Calculated properties

MoP (P-6m2), +4.5% shear strain between [0001] and [11-20] by HSE12s (remark: without LO-TO splitting) → top zone-centre optical mode 468 cm⁻¹; vs measured: unstrained MoP (P-6m2): highest zone-centre phonon 409 cm⁻¹ (single crystal, Raman at room temperature)
L12-ordered Au$_3$Cu, biaxially strained by -2% in the (110) plane by GGA-PBEsol → energy relative to the unstrained structure 6.289 meV atom⁻¹, direction-averaged in-plane stress σ$_{ip}$ (positive for tension) -3.374 GPa
PdAuNiSn$_2$ (P3m1) by GGA-PBEsol → D(E) averaged from about 0.2 eV below to about 0.2 eV above E$_F$ 0.409 states/eV per atom
Ba$_2$SnPbO$_6$ (Fm$\bar{3}$m) by r²SCAN → maximum zone-centre vibrational frequency of the computational cell 718.5 cm⁻¹